Simulation summary

compound & symmetry & system & measured & functional & remark & calculated smallest direct gap [eV] \\
\hline
ordered PbS₀.₇₅Te₀.₂₅ & R3̄m, No. 166 & - & - & PBEsol & - & 0.329 \\
MgGeNAs & P3m1, No. 156 & - & - & HSE06 & - & 1.886 \\
CaCd₂ZnO₄ & Pm, No. 6 & [010], [001] shear strain component = +3.6% & - & HSE06@PBE & - & 1.998 \\
ordered Sn₀.₅Si₀.₅O₂ & P2₁/c, No. 14 & under biaxial strain of +2.4% in the (001) plane, other dimensions fixed & - & HSE06@PBE & - & 3.558 \\
aluminum monoselenide & - & sheet, uniaxial Δa/a0 = +0.75%, with a the shortest lattice vector & - & HSE06@PBE & - & 3.224 \\
SnGeSe2 & - & sheet, +4.8% biaxial strain in its plane & - & PW91 & - & 1.438 \\
Ba3SrTa2O9 & P-3m1 & -0.8% biaxial strain in the (11-20) plane & - & r²SCAN & - & 4.107 \\
Mo₄SSeTe₆ & P3m1, No. 156 & -1.6% isotropic strain within the (0001) plane & - & LDA & doubtful: the gap is so narrow that the bands may be crossed or inverted & 0.656 \\
BaBrI & P3m1, No. 156 & - & BaBrI (Pnma): band gap = 5.58 eV (measured exciton peak) & HSE06@PBE & - & 4.949 \\
InGaO₃ & R3c, No. 161 & +1.6% isotropic strain within the (0001) plane & unstrained InGaO3 (β-Ga2O3 type, C2/m): band gap = 3.3 eV (approximate) & PBE0 & - & 3.978 \\
LiTl₂InF₆ & Fm3̄m, No. 225 & uniaxial strain ∥ [001]: +2%, transverse dimensions constant & - & LDA & - & 3.868 \\
AlSb & F-43m & at 4.5 GPa & AlSb (zincblende, F-43m) at ambient pressure: smallest direct gap = 2.3 eV (0 K, at zone centre) & GW (G0W0 from PBE) & - & 2.830 \\
Cs₃KRb₂Cl₃Br₃ & Cmm2, No. 35 & under biaxial strain of +3.6% in the (010) plane, other dimensions fixed & - & HSE06@PBE & - & 5.131 \\
MgZnTe₂O₈ & P2, No. 3 & - & - & HSE06@PBE & - & 2.894 \\
Tl3Cl2I & P-6m2 & - & - & HSE06@PBE & - & 2.659 \\
Cd₃SeTe₂ & I4̄m2, No. 119 & - & - & B3LYP & - & 1.684 \\